DFT results

DFT (LDA) run on KCaI3 (R-3) finished: electron band mass = 0.31 m0
DFT (LDA) run on Mg3Au2In (P4/mmm) finished: ΔEf = -0.47 eV atom⁻¹
DFT-PBEsol run on dicalcium stannide (Ca2Sn) (Fm-3m), same cell size and shape as Ca2Ge finished: computed minimum direct energy gap = 0.442 eV [experimental value: unstrained Ca2Sn (Pnma): band gap = 0.9 eV (298 K)]
vdW-DF3-opt1 run on NaScO2 (I4_1/amd) finished: cell volume per atom = 11.2 Å3/atom [experimental value: NaScO2 (R-3m): volume = 11.77 Å³/atom (diffraction)]
PBEsol on HSE06 bands + spin-orbit coupling run on AlBAs2 (R3m) (remark: doubtful) finished: hole mobility μh at 300 K (averaged over directions) = 705.8 cm²/Vs, μh (⊥ c, 300 K) = 949.3 cm²/Vs, 300 K hole mobility along the crystallographic c axis = 218.9 cm²/Vs, μp (∥ stress, 300 K) = 949.3 cm²/Vs, average μh normal to the stress axis at 300 K = 584.1 cm²/Vs
DFT-HSE06 run on KBiTe2 (R3m), under 3 GPa finished: computed minimum direct energy gap = 2.099 eV
PET-OMAD-S (machine-learned potential) run on Ga2SiTe (I-42d) finished: isotropic shear modulus μ (Hill approximation) = 26.66 GPa, Young's modulus (Voigt–Reuss–Hill average) = 68.21 GPa, C11 = 75.48 GPa, C12 = 38.99 GPa, C13 = 39.37 GPa, C33 = 77.14 GPa
sX-LDA run on InAl4SbAs4 (Imm2), biaxially strained by +1.5% in the (001) plane, cell otherwise fixed finished: computed minimum direct energy gap = 1.127 eV